Computed values

RuMoGeSi₃ (P4mm) / PET-OMat-S (machine-learned potential) / atomic volume: 13.9 Å3/atom
Mn3ZnO4 (R-3m) / MACE-MPA-0 (machine-learned potential) / atomic volume: 11.4 Å3/atom
PbMgSSe (Pmm2) / PBE / atomic volume: 31.1 Å3/atom
In3PAs2 (P3m1) / AM05 / atomic volume: 27.4 Å3/atom
SrMn₂As₂ (P3̄m1), no spin / PBEsol / atomic volume: 18.7 Å3/atom
Mn₆RuPtN₂ (P4/mmm), -0.75% biaxial strain in the (001) plane / MACE-MPA-0 (machine-learned potential) / atomic volume: 11.1 Å3/atom
Nb₂W₂SSe₇ (Pm), -1% biaxial strain in the (001) plane / PBE+D3(BJ) / atomic volume: 19.8 Å3/atom
Al (I-43d) / LDA / atomic volume: 17.0 Å3/atom; vs experiment: Al (Fm-3m): volume = 16.60 Å³/atom (diffraction)